DFT results

| crystal | symmetry | system | functional | remark | heat of formation [eV/atom] | measured |
|---|---|---|---|---|---|---|
| BaSrHf2O6 | Amm2 | - | PBEsol | - | -3.29 | - |
| Na2GeO2 | P212121 | - | PBEsol | - | -1.49 | - |
| Co2Ni3Si10 | I4/mmm | - | WC | - | -0.49 | - |
| Ge1 S1 | Fm-3m | - | r2SCAN+rVV10 | - | -0.24 | Ge1 S1 (orthorhombic, Pnma): formation enthalpy = -69 kJ/mol, or -0.358 eV/atom |
| O1 Pb1 | P63/mmc | - | PBEsol | - | -0.95 | O1 Pb1 (P4/nmm): formation enthalpy = -219.2 kJ/mol (red form) |
| Co8 Fe3 Pd1 | P2/m | - | PBEsol | - | 0.04 | - |
| Ge1 Si9 Ta1 W4 | I4mm | - | PBE | - | -0.30 | - |
| Ge2 Nb1 Sc1 | Amm2 | - | rSCAN | doubtful: it includes the strain energy of another functional's geometry | -0.42 | - |
| C1 Si1 | Imm2 | - | PET-MAD-S 1.6 (machine-learned potential) | - | 0.39 | C1 Si1 (phase not stated): formation enthalpy = -65.3 kJ/mol (298 K) |
| Bi1 O4 V1 | Cmmm | - | r2SCAN | doubtful: it includes the strain energy of another functional's geometry | -1.80 | - |
| In2 N1 P1 | P-6m2 | - | PBE+D3(BJ) | - | 0.72 | - |
| Al1 P1 Pb2 S6 | Fm-3m | - | PBEsol | - | -0.23 | - |
| Fe1 Pt1 | Pm-3m | - | PBE | not the ground state | -0.06 | Fe1 Pt1 (P4/mmm): formation enthalpy = -46 kJ/mol (high-temperature direct synthesis calorimetry) |
| Ag2CuSn | P3m1 | - | LDA | - | 0.23 | - |
| Co3 Fe1 | P-6m2 | - | MACE-MPA-0 (machine-learned potential) | - | 0.04 | - |
| Br3 Cs2 I3 Pb2 | Cmmm | - | LAK | doubtful: it includes the strain energy of another functional's geometry | -1.49 | - |
| MnPb | P213 | - | PBE | not the ground state | 0.48 | - |
| CrTiCP | Pm | - | PBEsol | - | -0.59 | - |
| N8 Pb3 Si3 | P-6 | - | MACE-MPA-0+D3(BJ) (machine-learned potential) | - | -0.07 | - |
| FeCo2PdNi4 | P-4m2 | - | r2SCAN+rVV10 | doubtful: it includes the strain energy of another functional's geometry | -0.02 | - |
| Hf1 O4 Si1 | R-3m | - | PBE | - | -2.93 | Hf1 O4 Si1 (hafnon (zircon structure), I41/amd): formation enthalpy = -2050.6 kJ/mol (298 K, drop solution calorimetry) |
| Mg1 Se4 Sn1 Zn1 | Aem2 | - | PET-OMAD-S+D3(BJ) (machine-learned potential) | - | -0.61 | - |
| Ba1 Ca1 Hf2 O6 | Pm | - | PBE | doubtful: it includes the strain energy of another functional's geometry | -3.22 | - |
| Hf2NbTi5Si8 | Pmm2 | - | r2SCAN | - | -0.48 | - |
| Hf1 N4 Nb2 V1 | P2/m | - | SevenNet-0 (machine-learned potential) | - | -1.14 | - |
| C2 N5 Nb6 W1 | P3m1 | - | PBEsol | - | -0.95 | - |
| Cd2 F6 Sn1 | Cmcm | - | PET-MAD-S 1.6 (machine-learned potential) | - | -2.44 | - |
| Al1 Mo3 Nb3 Pt1 | Pmm2 | - | PBE | doubtful: it includes the strain energy of another functional's geometry | -0.24 | - |
| Hf3 S3 Sb2 | P-62m | - | PBE | - | -0.93 | - |
| PbFe2ZrO6 | R3 | - | PW91 | doubtful: it includes the strain energy of another functional's geometry | -1.94 | - |
| Si1 Sn1 | P63/mmc | - | optB86b-vdW | - | 0.35 | - |
| α-CsCrCl3 | - | ferromagnetic configuration | PBE | - | -1.42 | - |